YNbO₄ [P2₁] was studied in HSE06, where its theoretical lowest direct band-gap energy E_dir equals 4.384 eV. As measured, YNbO4 (C2/c) has a band gap of 4.1 eV (powder, absorption edge and luminescence excitation).

Sn₂PbSi₅ [Cm] was studied in PBE, where its density of states within about 0.2 eV of the Fermi energy equals 0.069 states/eV per atom, its polycrystalline shear modulus in the Voigt-Reuss-Hill approximation equals 34.58 GPa and its Young's modulus (Voigt–Reuss–Hill average) equals 86.28 GPa.

Within PBE, In₂S [Pn3̄m] (remark: doubtful) is found to have a density of states within about 0.2 eV of the Fermi energy of 0.957 states/eV per atom.

Within rev-vdW-DF2, Ge₂BiGaTe₅ [R3m] is found to have a cell length a of 4.190 Å, a c of 52.28 Å, a density of 6.656 g/cm3 and a mean nearest-neighbor separation of 2.912 Å.